Simulation summary

[DFT-PBEsol] rhombohedral YRbO2 (space group R-3m): mean atomic volume = 17 A^3/atom
[DFT (LDA)] trigonal Cu2Pt2Co (space group P-3m1), +2.4% axial strain in the [0001] direction (remark: doubtful): MCA energy (positive for easy-axis anisotropy) = -0.018 meV/atom, uniaxial magnetocrystalline anisotropy constant K_u (positive for easy axis) = -0.221 MJ/m³
[optB88-vdW] monoclinic HfSTe (space group P2_1/m) (remark: doubtful: it includes the strain energy of another functional's geometry): formation energy from the elements = -1.3 eV per atom
[HSE06+BSE] triclinic NaSeO4 (space group P-1): binding energy of the lowest zero-momentum exciton = 2.802 eV, excitation energy of the lowest-lying bright excitonic state = 3.872 eV
[DFT-PBEsol] tetragonal TiCdN2 (space group I-42d), with the lattice vectors of ZnTiN2: elastic constant C33 = 308.5 GPa, elastic constant C44 = 34.45 GPa, VRH Poisson's ratio = 0.459, polycrystalline longitudinal elastic wave velocity v_l = 6.825 km/s, aggregate shear-wave velocity V_S = 1.870 km/s, Debye temperature from elastic constants = 279.0 K
[PET-OMat-S (machine-learned potential)] cubic SnMgLi2 (space group F-43m): mean atomic volume = 20 A^3/atom
[r²SCAN+D3(BJ)] orthorhombic InLuO3 (space group Cmc2_1): formation energy from the elements = -2.8 eV per atom
[HSE06+D3] monoclinic C2H6Cd (space group P2_1/c), 0.5 GPa: cell parameter a = 7.153 Å, b-axis length = 7.493 Å, c lattice constant = 7.782 Å, density = 2.568 g/cm3, mean distance to the closest neighbouring atom = 1.207 Å, minimum first-shell distance around Cd = 2.130 Å
[DFT-PBEsol] monoclinic RbBrI6 (space group C2/m), with the lattice vectors of CsBrI6 (remark: doubtful): median ħω of optical transitions = 2.480 eV
[DFT (r2SCAN)] Ag2CdHfSSe3 (space group Amm2): electron band mass = 0.68 m_0
[DFT (LDA)] C24H12Cl4N4O2S8 (space group P-1), at 1.5 GPa: mean atomic volume = 11 A^3/atom [observed: C24H12Cl4N4O2S8 (P-1) at ambient pressure: volume 13.26 Å³/atom (293 K, diffraction)]
[hybrid DFT (HSE06)] tetragonal YSb2O4Cl (space group P4/mmm): electron band mass = 0.28 m_0
[rigid-ion Morse (force field)] tetragonal Cu2SrO2 (space group I4_1/amd), +3% (100) biaxial strain: mean atomic volume = 14 A^3/atom
[optB86b-vdW] Cu3Se2 (space group R32): formation energy from the elements = -0.1 eV per atom [observed: Cu3Se2 (P-421m): formation enthalpy -96.8 kJ/mol (298 K)]
[r²SCAN+D3(BJ)] monoclinic C10Br8 (space group P2_1/c) (remark: doubtful: it relaxed to a cell whose proportions differ from the given one's by over 8%): mean atomic volume = 21 A^3/atom [observed: C10Br8 (Pbcn): volume 20.44 Å³/atom (100 K, diffraction)]
[DFT (r2SCAN)] monoclinic Pt3Si (space group C2/m), -1.5% (001) biaxial strain: mean atomic volume = 15 A^3/atom
[PBEsol+SOC] tetragonal HoPo (space group I4/mmm), +3% (001) biaxial strain: net magnetization = 0.0 μB/atom
[rVV10] 2H-TaSe2: density of states N(E) averaged over approximately E_F ± 0.2 eV = 0.866 states/eV per atom
[r²SCAN+D3(BJ)] monoclinic Ti2TaSe6 (space group C2/m), -3.6% (001) biaxial strain: d_max from Ti to its first coordination shell = 2.590 Å, strain along the (001) plane normal = 4.971 %
[r²SCAN+D3(BJ)] rhombohedral Lu2Te3 (space group R-3m): density = 6.967 g/cm3, mean distance to the closest neighbouring atom = 2.963 Å, cell parameter a = 4.270 Å, c lattice constant = 33.17 Å, average distance from the Te site to the atoms in its nearest-neighbour shell = 3.038 Å [observed: Lu2Te3 (Fddd): density 7.8 g/cm³]
[DSH] orthorhombic RbH2I (space group Pmmn): computed smallest direct gap = 7.348 eV
[DFT (r2SCAN)] hexagonal WSi2 (space group P6222), +1.6% uniaxial strain along [1-100]: mean atomic volume = 13 A^3/atom [observed: unstrained WSi2 (I4/mmm): volume 13.48 Å³/atom (diffraction)]
[MACE-MPA-0 (machine-learned potential)] monoclinic NiMo3W2 (space group Cm): softest optical mode frequency at q = 0 (negative if unstable) = -70.22 cm-1
[DFT (r2SCAN)] orthorhombic Sc3YSb3Te (space group Immm), ordered Immm structure with 42% unlike-atom pairs: formation energy from the elements = -1.3 eV per atom